Calculated properties

1. YInGeSiO7 in P1, +2% biaxial strain in the (001) plane: PBEsol (remark: doubtful) m_h* (harmonic average over directions) 2.285 m₀
2. Zn6S3SeTe2 in P3m1, under biaxial strain of -0.8% in the (0001) plane: PBEsol E_strain 1.388 meV per atom, mean in-plane stress σ_∥ (positive = tensile) -1.052 GPa
3. ordered CdS0.5Se0.5 in P4/mmm: LDA elastic constant C44 31.72 GPa
4. SnPtS2Se2 in Pm: PBE+D3(BJ) bulk modulus B_0 45 GPa
5. molybdomenite (lead selenite), under biaxial strain of +0.8% in the (001) plane: rVV10 a 4.570 Å, b-axis lattice constant 5.656 Å, lattice parameter c 6.672 Å, mass per unit volume 6.731 g cm⁻³, average nearest-neighbour interatomic distance 1.906 Å, shortest bond length from Se to its first coordination sphere 1.728 Å; vs measured: PbSeO3 (P21/m): a = 4.544, b = 5.514, c = 6.634 Å (single crystal, single-crystal X-ray diffraction, on the paper's own axes); unstrained PbSeO3 (monoclinic, P21/m): density 7 g/cm³ (298 K)
6. Pb3HfSn2O9 in P4/mmm: SevenNet-l3i5 (machine-learned potential) (remark: without LO-TO splitting) maximum zone-center phonon frequency (no LO-TO splitting) 716 cm^-1
7. ordered Sc0.5In0.5N in P4/mmm: PBEsol lowest ω_opt(Γ) (< 0 if imaginary) 151.3 cm^-1
8. GaH2F in P4/mmm: AM05 (remark: without LO-TO splitting) maximum zone-center phonon frequency (no LO-TO splitting) 1714 cm^-1
9. SrCaTa2O6 in I-42m: r²SCAN near-Fermi-level density of states (DOS, window half-width ≈ 0.2 eV) 0.261 states/eV per atom
10. LiNiOS in R3m, at 8 GPa: PBEsol a 2.984 Å, lattice parameter c 15.78 Å, mass per unit volume 4.654 g cm⁻³, average nearest-neighbour interatomic distance 2.020 Å
11. Ni3Mn in Pm-3m, lattice fixed to that of Be3Mn: PET-OMat-S (machine-learned potential) lowest ω_opt(Γ) (< 0 if imaginary) 321.1 cm^-1
12. Se (selenium) in C2/m, at 3 GPa: PBEsol+D3(BJ) (remark: doubtful) near-Fermi-level density of states (DOS, window half-width ≈ 0.2 eV) 0.133 states/eV per atom
13. TiWGe in P-62m, at 6 GPa: LDA (VWN) near-Fermi-level density of states (DOS, window half-width ≈ 0.2 eV) 0.876 states/eV per atom
14. HfPtS4 in P2/m, under biaxial strain of -1.5% in the (100) plane: r2SCAN+D3(BJ) maximum first-shell S–neighbour separation r_max 2.524 Å, (100) out-of-plane strain 1.258 %
15. HfTa2Nb3C6 in Cm: PBEsol shortest bond length from Ta to its first coordination sphere 2.211 Å, maximum first-shell Ta–neighbour separation r_max 2.234 Å
16. GeBi2S2Te2 in Cm, at 4 GPa: rev-vdW-DF2 volume per atom 28.2 Å³ per atom
17. half-Heusler TiPtGe in F-43m, +1.6% biaxial strain in (001), no Poisson relaxation: PBE+SOC m_h* (harmonic average over directions) 0.661 m₀
18. SrPbO3 (strontium plumbate) in Pm-3m: RPBE+D3 near-Fermi-level density of states (DOS, window half-width ≈ 0.2 eV) 0.114 states/eV per atom
19. W2MoN3 in P-6m2: SevenNet-l3i5 (machine-learned potential) bulk modulus B_0 377 GPa
20. AlNO4 in P6_3mc: PBE conduction-band effective mass 0.71 m₀
21. PbAuOF in P4/nmm: SevenNet-l3i5 (machine-learned potential) lowest ω_opt(Γ) (< 0 if imaginary) -229.0 cm^-1
22. CsRbGa2BrCl5 in Imm2: PBEsol mass per unit volume 3.618 g cm⁻³, average nearest-neighbour interatomic distance 2.692 Å, a 7.280 Å, b-axis lattice constant 7.323 Å, lattice parameter c 10.59 Å, average Ga-site bond length (6 nearest neighbors) 2.604 Å
23. InF3 in Pnma, on the lattice of BiF3: PBEsol (remark: doubtful) m_h* (harmonic average over directions) 2.992 m₀
24. SrAu5 in P6/mmm: vdW-DF-cx (remark: doubtful: it includes the strain energy of another functional's geometry) formation energy -0.43 eV/atom